First-principles data

- LaAu₅Ga₂Sn (P4/mmm), Zn incorporated on the Ga sublattice, 1/8 substitution: r2SCAN+SOC average DOS within approximately ±0.4 eV of the Fermi level 0.390 states/eV per atom
- Y₂C electride(11-20) slab, 8.9 Å thin film: DFT-PBEsol work function φ 2.8 eV; vs expt.: Y2C (R-3m): work function 2.9 eV (polycrystal, photoelectron spectroscopy)
- Ta2CrC3 (P-3m1), neutral Cr vacancy, 48-atom cell: r2SCAN+rVV10 average DOS within approximately ±0.4 eV of the Fermi level 0.277 states/eV per atom, DOS spin polarization near E_F 16.98 %, net magnetic moment of the simulation cell (spin only) 15.45 Bohr magnetons, largest atomic spin magnetic moment 2.327 Bohr magnetons
- Au₃Ag₂In₃ (P6₃/mcm), Ni incorporated on the Ag sublattice, 1/8 substitution: PET-OMat-S (machine-learned potential) ΔE_sub 0.6 eV
- SnPt2S2Se4 (C2/m): r2SCAN+rVV10 cell parameter a 13.01 Å, b 3.708 Å, c 8.450 Å
- ScPdCuSn(110) slab (F-43m), 6.8 Å thin film: DFT-PBEsol surface energy per unit area 1.3 J m-2
- HInO₂ (P2₁3), Pb incorporated on the In sublattice, 1/8 substitution: optB86b-vdW (remark: doubtful: the moment doesn't fit the electron count, so bands are partly filled on this k-mesh) net magnetic moment of the simulation cell (spin only) 0.526 Bohr magnetons, largest atomic spin magnetic moment 0.124 Bohr magnetons
- HgZn₃S₃Se(11-20) slab (R3m), 9.8 Å thin film: rev-vdW-DF2 (remark: doubtful: it includes the strain energy of another functional's geometry) surface energy per unit area 0.4 J m-2
- BaPt (P6₃/mmc), Al incorporated on the Pt sublattice, with 6.25% aluminum: DFT-r2SCAN (remark: doubtful) net magnetic moment of the simulation cell (spin only) 0.003 Bohr magnetons, largest atomic spin magnetic moment 0.000 Bohr magnetons
- WCo(10-10) slab (R-3m), 3.9 Å thin film: EAM (force field) surface energy per unit area 2.4 J m-2
- 6H-SiC, Mn incorporated on the Si sublattice (site 3 of 3), 1/24 substitution: DFT (LDA) net magnetic moment of the simulation cell (spin only) 3 Bohr magnetons, largest atomic spin magnetic moment 2.751 Bohr magnetons
- CrAs₂(010) slab (Cmc2₁), 5.7 Å thin film: BLYP+U (remark: doubtful: the cells may be in different spin or electronic states, so their differences needn't come from the stated change) work function φ 4.7 eV
- MgAg2SiS4 (I-42m), (100) surface, 8.2 Å film: DFT-r2SCAN ionization energy 5.8 eV
- Ac₂MnO₂Se₂ (P-1): r2SCAN+rVV10 calculated widest DOS gap near the Fermi level E_F 1.966 eV, calculated occupied-unoccupied gap 1.966 eV
- RuB (Immm): PET-OMAD-S (machine-learned potential) V/N 10 A^3/atom
- Pt₅Ni, film with its surfaces parallel to the (010) planes, about 12 Å thick, with copper in place of the outermost platinum: DFT-r2SCAN (remark: doubtful) work function φ 4.4 eV
- BSF (Amm2), neutral interstitial S, 24-site supercell: rVV10 greatest distance moved by any host atom 1.025 Å
- TlSe-type KInS2 (I4/mcm), (101) surface, 12.6 Å film: DFT-PBEsol surface energy per unit area 0.5 J m-2
- Pr₂Ni₂O₃N (Fmmm): DFT-HSE06 (remark: doubtful) calculated E_gap 0.0 eV
- GeTe2 (I-42d), B substituting for Ge, 1 in 16: PET-MAD-S 1.6+D3(BJ) (machine-learned potential) (remark: doubtful: it relaxed to a cell whose proportions differ from the given one's by over 8%) ΔE_sub 0.9 eV
- La2Zn3Al6 (P-62m): DFT-HSE06 (remark: doubtful: it includes the strain energy of another functional's geometry) E_f -0.4 eV atom⁻¹
- Pb₅GeSe₆ (P-62m): DFT-r2SCAN (remark: doubtful: the cell and its end members may not have kept one structure) PbSe–GeSe mixing energy (P63/mmc endmembers as reference) 15.32 meV atom⁻¹
- La₇Pt₂Te₂ (Imm2), K incorporated on the La sublattice (3-fold site), 1/21 substitution: DFT-PBEsol average DOS within approximately ±0.4 eV of the Fermi level 1.082 states/eV per atom
- Ta₂Pd(010) slab (Fmmm), 12.8 Å thin film: HSE12 work function φ 4.2 eV
- Pb₅S₂SeTe₂(010) slab (Imm2), 9.3 Å thin film: revTPSS EA 3.6 eV
- WRhPt(110) slab (I4mm), 5.8 Å thin film: DFT-r2SCAN surface energy per unit area 2.8 J m-2
- Ag₃InTiSe₄ (P-43m): SCAN V/N 28 A^3/atom
- HfCu₂ (P6/mmm), Au incorporated on the Cu sublattice, 1/24 substitution: DFT (LDA) average DOS within approximately ±0.4 eV of the Fermi level 0.539 states/eV per atom
- MnCoGa₂ (I4/mmm), Cd incorporated on the Ga sublattice, 1/16 substitution: PET-OMat-S (machine-learned potential) ΔE_sub 0.9 eV
- Ba₅Ga₂Al₃Sn (P-6m2), neutral Ga-on-Sn antisite defect, 44-atom cell, chemical potentials of the pure elements: DFT (LDA) (remark: doubtful: it includes the strain energy of another functional's geometry) E_form 1.4 eV
- Ag₃In₂GaSe₆ (C2), neutral vacant Se site (site 4 of 6), 24-site supercell: DFT-HSE06 average outward breathing displacement of the defect's nearest neighbours -0.418 Å, greatest distance moved by any host atom 0.843 Å
- Pb2CdO2Cl2 (C2/m): rev-vdW-DF2 electron effective mass 0.51 mₑ